DFT results

compound & space group & system & experimental value & method & remark & result \\
\hline
tetragonal KN3 & I4/mcm & - & formation enthalpy -0.33 kcal/mol & r2SCAN+D4 & - & formation energy -0.23 eV atom⁻¹ \\
Sr(OH)2 & Pnma & - & - & vdW-DF3-opt2 & - & length of lattice vector a 9.821 Å; unit-cell parameter b 3.895 Å; cell parameter along the c axis 6.005 Å \\
Rb$_{4}$Ge(P$_{2}$S$_{6}$)$_{2}$ & C2/c & - & volume 27.35 Å³/atom (293 K, diffraction) & optB88-vdW & - & volume 27.0 A^3/atom \\
rocksalt CaO & Fm$\bar{3}$m & - & shear modulus 81.2 GPa (cubic), Young's modulus 181 GPa (polycrystal, 273 K), Poisson's ratio 0.22 (polycrystal, 273 K), C11 223 GPa (NaCl type, single crystal, 298 K, adiabatic), C12 57.7 GPa (lime, single crystal, 298 K) & AM05 & - & G (polycrystalline average) 78.3 GPa; isotropic modulus of elasticity E 190 GPa; ν (polycrystalline) 0.215; elastic tensor component C$_{11}$ 217 GPa; elastic tensor component C$_{12}$ 58.4 GPa; elastic tensor component C$_{13}$ 58.4 GPa \\
HoAu$_{2}$ & I4/mmm & - & - & DFT (PBE) & - & formation energy -0.89 eV atom⁻¹ \\
Ga4SnSe7 & Pc & - & a = 7.577, b = 6.666, c = 13.023 Å (293 K, X-ray diffraction, on the paper's own axes) & HSEsol & - & length of lattice vector a 7.559 Å; unit-cell parameter b 6.662 Å; cell parameter along the c axis 13.008 Å; lattice angle β 106.66 deg \\
hexagonal La$_{2}$O$_{2}$S & - & - & formation enthalpy -1724 kJ/mol, or -3.573 eV/atom (powder, average of compiled experimental values) & HSEsol & - & formation energy -3.39 eV atom⁻¹ \\
RuGa$_{2}$ & Fddd & - & a = 8.19, c = 8.712 Å (orthorhombic TiSi2 type, ceramic, powder XRD, on the paper's own axes) & HSE06 hybrid DFT & - & length of lattice vector a 4.723 Å; unit-cell parameter b 8.167 Å; cell parameter along the c axis 8.676 Å \\
Magnéli phase V$_{5}$O$_{9}$ & - & - & band gap 0.2 eV & HSE06+D3 & - & theoretical smallest direct band-gap energy E$_{g}$,dir 1.49 eV \\
ReSi & P2$_{1}$3 & - & volume 13.61 Å³/atom (diffraction) & r2SCAN+D3 & - & volume 13.4 A^3/atom \\
Ni$_{3}$Sn$_{4}$ & C2/m & - & formation enthalpy -168 kJ/mol & vdW-DF3-opt2 & - & formation energy -0.24 eV atom⁻¹ \\
orthorhombic PdGe & - & - & - & DFT (PBE) & - & formation energy -0.45 eV atom⁻¹ \\
Hf$_{5}$Sn$_{3}$ & P6$_{3}$/mcm & - & a = 8.36, c = 5.71 Å (D8_8) & BLYP & - & length of lattice vector a 8.558 Å; cell parameter along the c axis 5.808 Å \\
MnSO4 & Cmcm & - & a = 5.267, b = 8.046, c = 6.848 Å (diffraction, on the paper's own axes) & DFT-LDA & - & length of lattice vector a 5.236 Å; unit-cell parameter b 7.952 Å; cell parameter along the c axis 6.551 Å \\
Be2C & Fm-3m & - & Young's modulus 314 GPa (antifluorite, 273 K), Poisson's ratio 0.1 (ceramic, 298 K, hot pressed, 92% dense, 90-96% pure) & LAK & - & G (polycrystalline average) 251 GPa; isotropic modulus of elasticity E 539 GPa; ν (polycrystalline) 0.0727; elastic tensor component C$_{11}$ 614 GPa; elastic tensor component C$_{12}$ 8.3 GPa; elastic tensor component C$_{13}$ 8.3 GPa \\
K3CdB5O10 & P21/c & - & - & DFT (PBE) & it relaxed far from the starting structure & formation energy -2.24 eV atom⁻¹ \\
orthorhombic YF$_{3}$ & - & - & formation enthalpy -1718.4 kJ/mol (298 K) & revTPSS & - & formation energy -4.11 eV atom⁻¹ \\
thenardite-type Ag$_{2}$SO$_{4}$ & - & - & formation enthalpy -1.0562 eV/atom (II, 298 K) & BLYP & - & formation energy -0.83 eV atom⁻¹ \\
hcp Tl & - & - & longitudinal speed of sound 1630 m/s (hcp), transverse speed of sound 480 m/s, Debye temperature 96 K (moderate-temperature value) & DFT (PBEsol) & - & sound velocity, longitudinal 1.97 km s⁻¹; speed of sound (shear) 0.766 km s⁻¹; Debye temperature 82.4 K \\
delafossite CoPdO$_{2}$ & - & - & a = 2.83, c = 17.743 Å (delafossite) & BLYP & - & length of lattice vector a 2.909 Å; cell parameter along the c axis 18.042 Å \\
bixbyite In$_{2}$O$_{3}$ & - & using the r2SCAN-rVV10 relaxed structure & refractive index 2.093 (at 589.3 nm, minimum-deviation prism) & r2SCAN meta-GGA & of the electrons alone, at long wavelengths & index of refraction (n) 2.07; refractive index anisotropy (Δn) 0.000 \\
Ba$_{2}$SmInSe$_{5}$ & Cmc2$_{1}$ & using the r2SCAN-rVV10 relaxed structure & - & r2SCAN+rVV10 with independent particles and HSE06's gap, where absorption reaches 1 per μm & 4f levels left out & theoretical optical energy gap 2.12 eV \\
CsCl-type TmZn & - & - & a = 3.51 Å & B3LYP & - & length of lattice vector a 3.551 Å \\
Cs$_{3}$Sb$_{2}$Br$_{9}$ & P$\bar{3}$m1 & - & a = 7.902, c = 9.712 Å (layered vacancy-ordered perovskite, 300 K, powder XRD) & r2SCAN+D3 & - & length of lattice vector a 7.873 Å; cell parameter along the c axis 9.709 Å \\